Calculated properties

| Formula | Symmetry | System | Theory | Remark | Result | measured |
|---|---|---|---|---|---|---|
| CsAuSe2S | C2/c | - | hybrid DFT (HSE06) | - | a 6.558 Å; b-axis length 14.06 Å; c lattice constant 7.879 Å; volumetric mass density 5.041 g/cm³; ⟨dNN⟩ 2.555 Å; conventional unit-cell parameter β 109.5 ° | - |
| tetragonal CdHgC4N4S4 | I-4 | P replacing S, 12.5% P-doped | DFT (r2SCAN) | - | a 11.64 Å; c lattice constant 4.271 Å; average distance from the impurity site to its closest neighbour 1.733 Å; ΔV/V (per-atom volumes) 1.038 % | - |
| TlSe-type InGaTe2 | I4/mcm | Re substituting for Ga, 1 in 8 | DFT (r2SCAN) | - | a 8.487 Å; c lattice constant 6.869 Å; avg. dopant–NN distance (4 neighbors) 2.565 Å; ΔV/V (per-atom volumes) -0.112 % | - |
| orthorhombic intermetallic FeRh2Al8 | Immm | - | DFT (r2SCAN) | not the ground state | a 4.037 Å; b-axis length 7.388 Å; c lattice constant 10.74 Å; volumetric mass density 4.952 g/cm³; ⟨dNN⟩ 2.534 Å; shortest interatomic distance d_min 2.489 Å | - |
| hexagonal Hf4ZnSnN2 (hafnium zinc tin nitride) | P-6m2 | O replacing N, substituted fraction x = 1/8 | DFT (r2SCAN) | - | a 3.234 Å; c lattice constant 14.09 Å; avg. dopant–NN distance (6 neighbors) 2.278 Å; ΔV/V (per-atom volumes) -0.013 % | - |
| tetragonal intermetallic ZrV2Ga4 | I4/mmm | Ta replacing Zr, substituted fraction x = 1/4 | DFT (r2SCAN) | - | a 6.407 Å; c lattice constant 5.144 Å; avg. dopant–NN distance (4 neighbors) 2.699 Å; ΔV/V (per-atom volumes) -1.093 % | - |
| SrPt2ZnGe (strontium platinum zinc germanide) | - | (100)-oriented film, ~9 Å thick, indexed on the ordered crystal's axes | DFT (PBEsol) | - | a 4.337 Å; b-axis length 10.41 Å; ⟨dNN⟩ 2.610 Å; thickness d from the bottommost to the topmost atom 6.682 Å | - |
| TiPdGe | P-62m | Nb substituting for Pd, 11.1% Nb | DFT (r2SCAN) | - | a 6.741 Å; c lattice constant 3.581 Å; avg. dopant–NN distance (4 neighbors) 2.660 Å; ΔV/V (per-atom volumes) 0.606 % | - |
| monoclinic GeBi4S7 | Cm | - | r2SCAN+rVV10 | - | a 13.04 Å; b-axis length 3.953 Å; c lattice constant 11.93 Å | - |
| tetragonal In2Ga2AlN5 (indium gallium aluminum nitride) | I-4m2 | - | DFT (r2SCAN) | - | a 3.287 Å; c lattice constant 23.53 Å | - |
| monoclinic LiP (lithium phosphide) | P2_1/c | - | DFT (r2SCAN) | - | a 5.600 Å; b-axis length 4.948 Å; c lattice constant 10.24 Å | a = 5.582, b = 4.94, c = 10.255 Å (on the paper's own axes) |
| monoclinic ZrTi3V2Si6 (zirconium titanium vanadium silicide) | Pm | - | DFT (r2SCAN) | - | a 4.217 Å; b-axis length 3.851 Å; c lattice constant 10.65 Å | - |
| orthorhombic intermetallic Y2Ni2Ga | Immm | Pt replacing Ni, substituted fraction x = 1/12 | DFT (r2SCAN) | - | a 4.198 Å; b-axis length 5.345 Å; c lattice constant 8.275 Å; avg. dopant–NN distance (10 neighbors) 2.845 Å; ΔV/V (per-atom volumes) 1.136 % | - |
| Cs2AgNbSe4 | Fddd | Sn substituting for Nb, 1 in 4 | DFT (r2SCAN) | - | a 6.264 Å; b-axis length 14.53 Å; c lattice constant 25.61 Å; avg. dopant–NN distance (4 neighbors) 2.531 Å; ΔV/V (per-atom volumes) 0.629 % | - |
| hexagonal Ta4C2SbAs | P-6m2 | - | DFT (r2SCAN) | - | a 3.348 Å; c lattice constant 12.34 Å; volumetric mass density 13.09 g/cm³; ⟨dNN⟩ 2.356 Å; shortest interatomic distance d_min 2.205 Å | - |
| Ni3Sn-type Ti3In | - | Cd replacing In, substituted fraction x = 1/6 | DFT (r2SCAN) | - | a 5.891 Å; c lattice constant 4.776 Å; avg. dopant–NN distance (12 neighbors) 2.943 Å; ΔV/V (per-atom volumes) -0.174 % | - |
| tetragonal Rh2CuSi (rhodium copper silicide) | P4/mmm | - | DFT (r2SCAN) | - | a 2.876 Å; c lattice constant 6.096 Å | - |
| tetragonal intermetallic ZrIn2Al | I4/mmm | Ga replacing Al, substituted fraction x = 1/9 | DFT (r2SCAN) | - | a 4.134 Å; c lattice constant 9.658 Å; avg. dopant–NN distance (12 neighbors) 3.093 Å; ΔV/V (per-atom volumes) 0.001 % | - |
| cubic intermetallic MgLaAgIn | F-43m | Cd replacing In, substituted fraction x = 1/8 | DFT (r2SCAN) | - | a 7.361 Å; avg. dopant–NN distance (8 neighbors) 3.183 Å; ΔV/V (per-atom volumes) -0.225 % | - |
| rhombohedral GeAs2Te4 | R-3m | Re replacing Ge, substituted fraction x = 1/4 | rVV10 | - | a 4.213 Å; c lattice constant 39.70 Å; avg. dopant–NN distance (6 neighbors) 2.748 Å; ΔV/V (per-atom volumes) -0.525 % | - |
| tetragonal intermetallic RhPtNiAl3 | P4mm | Fe replacing Al (14-fold site), 8.33% Fe-doped | DFT (PBEsol) | - | a 2.927 Å; c lattice constant 9.133 Å; avg. dopant–NN distance (14 neighbors) 2.701 Å; ΔV/V (per-atom volumes) -0.291 % | - |
| wurtzite BP | P63mc | Pt substituting for B, 1 in 36 | DFT (r2SCAN) | - | a 3.201 Å; c lattice constant 5.350 Å; avg. dopant–NN distance (4 neighbors) 2.217 Å; ΔV/V (per-atom volumes) 1.686 % | - |
| rhombohedral intermetallic La8Rh3Co | R-3m | Zr replacing La (next to 3 Rh), substituted fraction x = 1/16 | DFT (r2SCAN) | - | a 8.456 Å; c lattice constant 17.64 Å; avg. dopant–NN distance (3 neighbors) 2.643 Å; ΔV/V (per-atom volumes) -3.813 % | - |
| monoclinic ScSbSe3 | P2_1/m | - | HSE06+D3 | - | a 6.989 Å; b-axis length 3.880 Å; c lattice constant 9.803 Å; volumetric mass density 5.043 g/cm³; ⟨dNN⟩ 2.669 Å; conventional unit-cell parameter β 89.80 ° | - |